First-principles data

BiInO3 (bismuth indium oxide) in R-3 by HSE06@PBE → calculated band gap 2.74 eV
BaCu2PI in I4mm by PET-OMat-S+D3(BJ) (machine-learned potential) → lowest optical phonon at the zone centre (negative if imaginary) 34.07 cm⁻¹
WGeTi in C2/m by BLYP → density of states within about 0.2 eV of the Fermi level 0.417 states/eV per atom
SrTiO3 (strontium titanium oxide) in Amm2, under uniaxial strain of -3% in the [001] direction by PBE → energy relative to the unstrained cell 7.575 meV/atom, uniaxial stress, positive in tension -6.704 GPa
Pt3PdSi4 (platinum palladium silicide) in Pm by PET-OMAD-S (machine-learned potential) → shear modulus (Hill average) 64.63 GPa, Young's modulus (Hill average) 173.0 GPa, Poisson's ratio (Hill average) 0.339, longitudinal speed of sound in a polycrystal 4.844 km/s, transverse speed of sound in a polycrystal 2.393 km/s, elastic Debye temperature 325.9 K
cubic Rb2Se, (110) biaxial strain, ε∥ = +2.4%, ε⊥ = 0 by PBE → static dielectric constant 7.0
CaFCl in P6_3/mmc, (11-20) in-plane biaxial strain of -1% by PBE → volume 18.5 Å³/atom [experiment: unstrained CaFCl (P4/nmm): volume = 17.23 Å³/atom (diffraction)]
HfZrS2Se2 in Pm, uniaxially strained by +2.4% along [010], zero transverse strain by HSE06@PBE → calculated smallest direct gap 1.528 eV
ScNbO4 (scandium niobium oxide) in P2_1 by PBEsol (remark: doubtful) → electron effective mass 2.41 m_e
GeSi6 in R3m, +1.5% [11-20]/[1-100] shear strain by SevenNet-0 (machine-learned potential) → energy relative to the unstrained cell 0.665 meV/atom, shear stress 0.684 GPa
SiGe in Amm2, in the SiSn lattice by PBE → mean distance to the nearest neighbour 2.613 Å, mean distance from the Ge site to its 4 nearest neighbours 2.641 Å
Ge2SSe in Pmn2_1, (010) in-plane biaxial strain of +2.4% by HSE06@PBE → calculated band gap 1.73 eV [experiment: unstrained Ge2SSe (alloy, Pnma): band gap = 1.38 eV (polarised absorption and photoreflectance)]
LaScFe2O6 (lanthanum scandium iron oxide) in R32 by PBE → density of states within about 0.2 eV of the Fermi level 0.474 states/eV per atom, spin polarisation near the Fermi level -77.20 %, largest spin moment on one atom 2.619 μB
GaAl2P3 (gallium aluminum phosphide) in Imm2 by r²SCAN → density 2.937 g/cm³, mean distance to the nearest neighbour 2.366 Å, lattice constant a 3.867 Å, lattice constant b 11.60 Å, lattice constant c 5.462 Å, mean distance from the P site to its 4 nearest neighbours 2.367 Å
NaCl-type GaTe by LDA → volume 23.6 Å³/atom [experiment: GaTe (C2/m): volume = 29.94 Å³/atom (diffraction)]
CsSnClI2 in Pmmm by PET-OMAD-S (machine-learned potential) → shear modulus (Hill average) 6.21 GPa, Young's modulus (Hill average) 16.64 GPa, Poisson's ratio (Hill average) 0.341, longitudinal speed of sound in a polycrystal 2.407 km/s, transverse speed of sound in a polycrystal 1.183 km/s, elastic Debye temperature 115.2 K